Computed values

Compound & Space group & Case & Theory & Remark & Result & experiment \\
\hline
layered perovskite Li₂SrTa₂O₇ & I4/mmm, No. 139 & -1.5% uniaxial strain along [001] & PBE & - & volume 12.1 Å³/atom & unstrained Li2SrTa2O7 (I4/mmm): volume = 11.83 Å³/atom (diffraction) \\
trigonal lead calcium iodide (Pb₂CaI₆) & P3m1, No. 156 & +1.5% biaxial strain in the (0001) plane & HSE06@PBE & - & calculated band gap 2.94 eV & - \\
hexagonal Pb₃C₂Ge & P6₃mc, No. 186 & - & r²SCAN & - & density of states within about 0.4 eV of the Fermi level 0.256 states/eV per atom & - \\
cesium silver antimony bromide double perovskite & - & - & PBEsol & - & formation energy -1.23 eV/atom & - \\
tetragonal sodium lanthanum tin oxide (NaLaSn₂O₆) & I4̄2m, No. 121 & +2% biaxial strain in the (110) plane, other dimensions held & PBEsol & doubtful & energy relative to the unstrained cell 10.63 meV/atom & - \\
rhombohedral ordered In₀.₆Ga₀.₄P & R3m, No. 160 & -1.5% biaxial strain in the (0001) plane & SevenNet-0 (machine-learned potential) & - & volume 23.7 Å³/atom & - \\
monoclinic zirconium(IV) sulfide & P2₁/c, No. 14 & +2.4% biaxial strain in the (001) plane & LDA & - & hole mass (harmonic mean over directions) 0.440 m_e & - \\
monoclinic zirconium orthosilicate & P2, No. 3 & - & PBEsol & - & density 3.007 g/cm³; mean distance to the nearest neighbour 1.715 Å; lattice constant a 5.605 Å; lattice constant b 5.799 Å; lattice constant c 9.470 Å; β of the conventional cell 99.44 ° & ZrSiO4 (zircon, I41/amd): density = 4.5 g/cm³ (approximate theoretical density) \\
Al4As3Sb & Cm & - & PBE & - & hole mass (harmonic mean over directions) 0.214 m_e & - \\
rhombohedral Bi & R-3m & -1.5% biaxial strain in the (0001) plane & vdW-DF & - & volume 41.0 Å³/atom & unstrained Bi (R-3m): volume = 35.07 Å³/atom (78 K, diffraction) \\
orthorhombic Fe₂CoPdNi₄ intermetallic & Pmmm, No. 47 & - & PW91 & - & density of states within about 0.2 eV of the Fermi level 0.620 states/eV per atom; spin polarisation near the Fermi level -51.37 %; largest spin moment on one atom 2.853 μB & - \\
cubic Rb₂KInF₆ & - & +1.2% biaxial strain in the (001) plane & SevenNet-l3i5 (machine-learned potential) & - & energy relative to the unstrained cell 1.280 meV/atom; mean in-plane stress, positive in tension 0.820 GPa & - \\